* orthorhombic strontium zirconate in Imma: AFQMC on cohesion (with the RPA's size correction) cohesive energy by AFQMC 6.84 eV per atom, share of the cohesive energy that comes from correlation 32 %
* tetragonal Li2NiB2 in P4/mbm: PBEsol volume 10 Å³ per atom
* monoclinic Ir2WO7 in P2_1: r2SCAN+rVV10 theoretical band gap 0.0 eV
* tetragonal VPd2Cu in I4/mmm, double counting: fixed, bands: pbesol, kelvin: 600: PBEsol+DMFT at 600 K with a fixed double counting magnetic ions' share of the states at the poorer edge of the gap by DMFT, taken as 0 if there is no gap or a wide band sets it 0.00 %
* TaPt2 in I4/mmm: r2SCAN bulk modulus 271 GPa
* triclinic MnVO3 in P-1: r2SCAN+U bulk modulus 166 GPa
* Na2NiH6 in Fm-3m: HSE06 theoretical band gap 4.1 eV
* HoIr3B in Pm-3m: r2SCAN formation energy -0.7 eV per atom
* rhombohedral CoTcO3 in R-3: r2SCAN formation energy -1.5 eV per atom
* α-tungsten disilicide, partner: TiN(001): r2SCAN work of adhesion to TiN(001) by r2SCAN 2.87 J/m²
* B1 beryllium oxide: r2SCAN0 volume 6 Å³ per atom; vs experimental value: BeO (P63mc): volume = 6.90 Å³/atom (diffraction)
* monoclinic V8ReGe (301) surface in P2/m: PBEsol surface energy 2.9 J/m²
* Cu2ZnO2 in P212121: r2SCAN+rVV10 formation energy -0.8 eV per atom
* tetragonal V3O4 in I4_1/amd: r2SCANh largest atomic moment 1.80 μB, magnetisation 0.00 T, lead of parallel spins over the best other order -83 meV per magnetic atom
* Zr4CoPd4Sn4 in P-43m, (111) surface: r2SCAN+rVV10 surface energy 1.9 J/m²
* trigonal Na9Li4Fe3Zr3Ti5O27 in P3: r2SCAN formation energy -2.6 eV per atom